DFT results

Zr3Co2Ga3 [P-62m]; r2SCAN meta-GGA; D(E) averaged from about 0.2 eV below to about 0.2 eV above E_F 0.531 states/eV per atom
AuPd3 [Cmmm], at 3 GPa; GGA-PBEsol; D(E) averaged from about 0.2 eV below to about 0.2 eV above E_F 1.468 states/eV per atom; mean carrier speed at the Fermi energy 2.807 10⁵ m/s
Fe2AlB2 MAB phase, shear strain of +1.8% between the [100] and [001] directions; r2SCAN meta-GGA; D(E) averaged from about 0.2 eV below to about 0.2 eV above E_F 0.141 states/eV per atom; spin polarisation of the electronic states near the Fermi level 64.31 %; maximum spin magnetic moment on a single atom 1.602 μ_B [lab value: unstrained Fe2AlB2 (Cmmm): ordered moment = 1.19 μB (powder, for Fe, 2 K, saturation magnetization per Fe atom)]
ZnGeSb [P-3m1]; HSE06 hybrid DFT; D(E) averaged from about 0.2 eV below to about 0.2 eV above E_F 0.138 states/eV per atom